Computed values

PBE run on CaSn2CdO4 (Pm) finished: directionally averaged hole effective mass (harmonic mean) = 1.295 m_0
PBE run on PdCoB2 (No. 31), on the lattice of FeCoB2 finished: average DOS within approximately ±0.2 eV of the Fermi level = 0.548 states/eV per atom
PBE run on MgZn3SnO6 (R3m), +1% uniaxial strain along [1-100] finished: atomic volume = 12.3 Å3/atom
LDA run on HfTa2WC4 (No. 160) finished: average DOS within approximately ±0.2 eV of the Fermi level = 0.293 states/eV per atom
PBEsol run on rock salt LiF, +1.6% uniaxial strain along [001], other dimensions held (remark: without LO-TO splitting) finished: ω_max(Γ) = 308 cm⁻¹; vs experiment: unstrained LiF (Fm-3m): highest zone-centre phonon = 305.2 cm⁻¹
PET-OMat-S (machine-learned potential) run on InScO3 (No. 194) finished: atomic volume = 13.2 Å3/atom
PBE run on Cd4Se3Te (No. 156), -2.4% biaxial strain in the (0001) plane finished: energy relative to the unstrained structure = 9.071 meV/atom, average in-plane stress (tensile positive) = -1.799 GPa
PBEsol run on Ge13Si (R3m) finished: atomic volume = 22.6 Å3/atom
MACE-MPA-0+D3(BJ) (machine-learned potential) run on LiNaO (P4/nmm), -0.8% biaxial strain in the (001) plane finished: atomic volume = 9.7 Å3/atom
MACE-MPA-0 (machine-learned potential) run on BaPbZr2O6 (No. 107) finished: lowest zone-center optical phonon frequency (negative if imaginary) = -38.52 cm⁻¹
PBE run on SnGe3Se3Te (No. 6) finished: calculated direct gap E_g,dir = 0.522 eV
MACE-MPA-0 (machine-learned potential) run on LaYRu4P4 (No. 12) finished: G_VRH = 71.32 GPa, VRH Young's modulus = 181.2 GPa, Poisson's ratio from the Hill-averaged bulk and shear moduli = 0.271, aggregate compressional wave velocity V_P = 5.456 km/s, transverse sound velocity v_t of the polycrystalline aggregate = 3.059 km/s, Debye temperature from elastic constants = 398.4 K